According to PBE+U, quadruple perovskite Cu3Mn4BiO12 has a cell volume per atom of 10 Å^3/atom.

At the SevenNet-0 (machine-learned potential) level, Hf8C5 [R-3m] shows a cell volume per atom of 15 Å^3/atom.

According to GGA-PBE, Si6GeC5 [P31m] (biaxial ε∥ = -2%, (0001) plane) has a cell volume per atom of 12 Å^3/atom.

At the PBE+D3(BJ) level, TiSnS4 [P-3m1] (-1.2% biaxial strain in the (0001) plane) shows a cell volume per atom of 20 Å^3/atom.

At the GGA-PBEsol level, cubic perovskite SrCoO3 [Pm-3m] (-0.5% biaxial strain in the (001) plane) shows a cell volume per atom of 11 Å^3/atom. In the lab, unstrained SrCoO3 (Pm-3m) shows a volume of 11.23 Å³/atom (diffraction).

At the GGA-PBEsol level, InGaN2 [P63mc] (at 6 GPa) shows a cell volume per atom of 12 Å^3/atom.

According to GGA-PBE, WMoAl10 [P312] (under 4 GPa) has a cell volume per atom of 15 Å^3/atom.

At the PET-OMat-S (machine-learned potential) level, TiHfGe2Si2 [C2] shows a cell volume per atom of 16 Å^3/atom.